When CsC8 (phase not stated) is measured, the band gap is 0 eV (a metal, no gap). PW91 gives hexagonal CsC8 in No. 191 a calculated VBM–CBM gap of 0.00 eV. In experiments on CoFe (Pm-3m), the ordered moment is 3 μB (CuZn type, for Fe, ordered state). LAK predicts that B2 CoFe in Pm-3m has a largest atomic spin magnetic moment of 3.108 μB. rev-vdW-DF2 gives a nanosheet of monoclinic ZrSnS2Se2 in No. 6 (1-layer-thick film) (remark: doubtful) an E_vac − EF of 6.07 eV. LDA gives tetragonal PbTiO3 in No. 99 a calculated VBM–CBM gap of 1.52 eV. GGA-PBE gives a thin film exposing the (11-20) face of ordered Ga0.5Al0.5N (film thickness ~8 Å) a calculated VBM–CBM gap of 2.04 eV. In experiments on WS2 (monolayer, P63/mmc), the optical gap is 1.97 eV (monolayer, photoluminescence). PBE0@PBE gives a nanosheet of hexagonal WS2 in No. 194 (2L) a calculated VBM–CBM gap of 2.55 eV. PET-OMAD-S (machine-learned potential) predicts that a neutral Al vacancy (site 2 of 2) in D022 TiAl3 in I4/mmm (36-atom cell, Al-rich) has a ΔEf of 2.43 eV. LDA predicts that the point defect V_{N}[0] (next to 6 Sc) in trigonal Sc2InN3 in No. 164 (+3% equibiaxial strain in (0001) ∥ cubic {111}, supercell size: 24 atoms, pure elemental reservoirs) has a ΔEf of 4.51 eV. HSE06@PBE predicts that monoclinic CdZn3S3Te in No. 8 has a calculated VBM–CBM gap of 1.01 eV. LDA gives the point defect V_{P}[0] in zinc-blende AlP in No. 216 (simulation box of 32 atoms) (remark: doubtful: the moment doesn't fit the electron count, so bands are partly filled on this k-mesh) a total magnetization of the cell of 0.883 μB and a largest atomic spin magnetic moment of 0.144 μB. GGA-PBEsol gives hexagonal ZrMoN2 in No. 187 a volume per atom of 10.9 Å³/atom. PET-MAD-S 1.6 (machine-learned potential) predicts that the (11-20) facet of rhombohedral InBP2 in No. 160 (t_film = 7.4 Å) has a surface formation energy of 0.31 J/m2. r²SCAN predicts that monoclinic Ta2Nb3TiC6 in No. 6 has a cell length a of 5.452 Å, a b lattice parameter of 3.152 Å, a unit cell dimension c of 7.715 Å and a lattice angle β of the conventional cell of 90.03 °. PBEsol+D3 predicts that luzonite-type In0.25Ga0.75P has a volume per atom of 21.4 Å³/atom. optB88-vdW gives the point defect H_{i}[0] in CdI2-type FeI2 (simulation box of 24 atoms) an average DOS within approximately ±0.4 eV of the Fermi level of 0.652 states/eV per atom, a spin polarization ratio near the Fermi energy of -23.92 %, a total magnetization of the cell of 0.470 μB and a largest atomic spin magnetic moment of 3.451 μB. LDA predicts that the (1 1 0) facet of B2 YCu (t_film = 4.8 Å) has an E_vac − EF of 3.35 eV. PBE+D3(BJ) gives the (100) surface of BaZnAsF in P4/nmm (6.3 Å film) an electron affinity χ of 2.81 eV. PBE0 gives the point defect V_{Mg}[0] in cubic perovskite RbMgF3 in No. 221 (simulation box of 40 atoms) a calculated E_gap (HOMO-LUMO) of 0.000 eV, a total magnetization of the cell of 2 μB and a largest atomic spin magnetic moment of 0.229 μB. HSE predicts that the (100) surface of Hg2MgSeTe2 in I-4m2 (4.6 Å film) has a calculated VBM–CBM gap of 1.97 eV. GGA-PBEsol gives a thin film exposing the (001) face of WSi2 (film thickness ~8 Å) an average DOS within approximately ±0.2 eV of the Fermi level of 0.585 states/eV per atom. GGA-PBEsol predicts that the (0 1 0) facet of orthorhombic Fe2Co in No. 69 (t_film = 7.9 Å) has a mean nearest-neighbor separation of 2.389 Å, a slab thickness d between the centres of the outermost atoms of 5.984 Å and a minimum nearest-neighbour distance of 2.339 Å. GGA-PBEsol gives the (0 1 0) facet of monoclinic InGaAlSb3 in No. 8 (t_film = 19.9 Å) a valence band maximum below the vacuum level of 4.59 eV. GGA-PBEsol gives monoclinic Y3ThP8 in No. 6 (remark: doubtful: the cell and its end members may not have kept one structure) a mixing energy relative to ThP2 and YP2 in the Pnma structure of 28.96 meV per atom. GGA-PBE predicts that a sheet of Ti2N2ClBr has a cell length a of 3.326 Å, a b lattice parameter of 3.956 Å and a thickness excluding van der Waals radii of 5.367 Å.